According to AM05, Ba5Sb2OSe (space group P4/mmm) has an elastic Debye temperature θ_D of 203.6 K. According to r2SCAN, Rh2AlSi2 (space group P-3m1) (on the lattice of Ni2AlSi2) (remark: without LO-TO splitting) has a highest-frequency Γ mode without LO–TO splitting of 508 cm⁻¹. According to PET-OMAD-S (machine-learned potential), CaZnO2 (space group Pnma) has an isotropic shear modulus μ (Hill approximation) of 59.90 GPa, a modulus of elasticity (Hill average) of 151.9 GPa, a maximum zone-centre vibrational frequency of the computational cell of 603.2 cm⁻¹, a Poisson's ratio (Voigt–Reuss–Hill average) of 0.268, a v_L (polycrystal) of 6.235 km s⁻¹ and a v_t (polycrystal) of 3.510 km s⁻¹. According to PBEsol, scheelite-type BaMoO4 (space group I41/a) (-0.75% biaxial strain in the (001) plane) (remark: without LO-TO splitting) has a highest-frequency Γ mode without LO–TO splitting of 895 cm⁻¹. As measured, unstrained BaMoO4 (I41/a) has a highest zone-centre phonon of 892 cm⁻¹ (spontaneous Raman). At the HSE06 level, Ge5Si3 (space group Cm) shows a minimum first-shell distance around Si of 2.395 Å and a largest Si–ligand distance in the first coordination shell of 2.415 Å. At the r2SCAN level, NbRu2Ni (space group P4/mmm) (remark: without LO-TO splitting) shows a highest-frequency Γ mode without LO–TO splitting of 233 cm⁻¹. At the PET-OMat-S (machine-learned potential) level, MnRuPdAl (space group F-43m) (remark: not the ground state) shows an average volume per atom of 14.0 Å³/atom. At the PBEsol level, Al5Sn (space group Cmmm) shows a lowest zone-center optical phonon frequency (negative if imaginary) of 39.01 cm⁻¹, an electron-phonon coupling constant λ of 0.702 and a mean free path of electrons at room temperature of 10.56 nm.